Computed values

A neutral Ge-on-Si antisite defect (Ge_Si) (site 2 of 5) in Ge3Si5Sn4 (#8) (36-atom cell, from the pure elements) was studied in LDA (remark: doubtful: it includes the strain energy of another functional's geometry), where its formation energy equals -0.17 eV.

Within PBEsol, Cd2HgMg2O6Zn (#8) is found to have a calculated energy gap of 0.15 eV.

the (100) ordered Ge0.4Si0.6 surface (#12) (9.8 Å film, hydrogen-capped) was studied in RPBE, where its electron affinity (EA) equals 3.36 eV.

Within PET-OMat-S (machine-learned potential), substitutional Cd on the Ag site (Cd_Ag) in AgMg (#123) (under +1.5% of biaxial strain in the (001) plane, 1 in 16) is found to have an energy of substitution of 0.27 eV.

A neutral vacancy on the Sn sublattice (V_Sn) in ordered Sn0.5Ge0.25Si0.25O2 (#65) (24-atom cell) was studied in PBE+D3, where its largest single-site spin moment (m_max) equals 0.762 Bohr magnetons.

Within PBEsol, InO7ScSi2 (#5) is found to have a calculated energy gap of 3.59 eV.

Within PET-OMat-S+D3(BJ) (machine-learned potential), a neutral Al-on-Y antisite defect (Al_Y) in AlN3ScY (#156) (24-atom cell, from the pure elements) is found to have a formation energy of 1.52 eV.

ordered LiBr0.25Cl0.75 (#221) was studied in PBEsol, where its mass density equals 2.585 g/cc, its avg. NN distance r_NN equals 2.581 Å, its unit-cell edge length a equals 5.161 Å, its average distance from Cl to its 6 nearest neighbors equals 2.581 Å and its average distance from Br to its 6 nearest neighbors equals 2.581 Å.

Substitutional Pd on the Ag site (Pd_Ag) (site 2 of 3) in ordered Mg0.2Cd0.8Ag (#123) (20% Pd) was studied in PBE, where its density of states within about 0.4 eV of the Fermi energy equals 0.285 states/eV per atom.

Within PBEsol, luzonite-type In0.25Ga0.75N (remark: doubtful) is found to have a ⟨ε_∞⟩ of 7.191 and a long-wavelength index of refraction (isotropic average) of 2.682.

Within PBE, the (11-20) N2SnZn surface (#187) (3.7 Å film) is found to have an electron work function of 4.50 eV. Measurements on N2SnZn (Pna21) find a work function of 4.04 eV (film, (001) face, UPS).

Within PET-OMat-S (machine-learned potential), the (11-20) ordered Ga0.25Al0.75Sb surface (#160) (6.6 Å film) is found to have a surface formation energy of 0.53 J/m².

Ge4PbSi3 (#215) was studied in PET-OMAD-S (machine-learned potential), where its formation energy from the elements equals 0.14 eV per atom.

Within PET-MAD-S 1.6 (machine-learned potential), Sc3InGa4N8 (P1) is found to have a cell volume per atom of 13.0 Å3/atom.

Within PBEsol, ordered CsBr0.5Cl0.5 (#166) is found to have a unit-cell edge length a of 4.974 Å, a unit-cell parameter c of 24.44 Å, a mass density of 3.626 g/cc, an avg. NN distance r_NN of 3.494 Å and a smallest interatomic separation of 3.467 Å.

BiSbSeTe2 (#160) was studied in SevenNet-l3i5+D3(BJ) (machine-learned potential), where its C44 equals 22.78 GPa.

B2AlAsSb2 (P3m1) was studied in PBEsol, where its unit-cell edge length a equals 3.795 Å and its unit-cell parameter c equals 9.467 Å.

Within PBEsol, the (110) surface of CsTlClI (P4mm) (7.0 Å film) is found to have a valence band maximum below the vacuum level of 4.95 eV.

the (010) GeSi5W3 surface (#42) (13.7 Å film) was studied in optB86b-vdW, where its density of states within about 0.2 eV of the Fermi energy equals 0.473 states/eV per atom.

Substitutional Hf on the Sc site (Hf_Sc) in CuScSi (#157) (1 in 9) was studied in PBEsol, where its unit-cell edge length a equals 6.323 Å, its unit-cell parameter c equals 3.908 Å, its doped-site bond distance d_avg, averaged over the 15 nearest neighbours equals 2.966 Å and its ΔV_atom/V_atom equals -0.274 %.

Within r²SCAN+D3(BJ), a sheet of rhombohedral Sb2Te3 (R-3m) (2 layers) is found to have a valence band maximum below the vacuum level of 4.84 eV.

Within PBEsol, a neutral vacancy on the Mg sublattice (V_Mg) (6-fold site) in Mg2O8Pd3 (#186) (26-atom cell, from the pure elements) is found to have a formation energy of 7.50 eV.

Within PBEsol, CoNi5Cu2 (Pm) is found to have a formation energy from the elements of 0.03 eV per atom.

Within r²SCAN+SOC, Ga7P4Sb3 (#146) is found to have a bulk modulus B_0 of 70 GPa.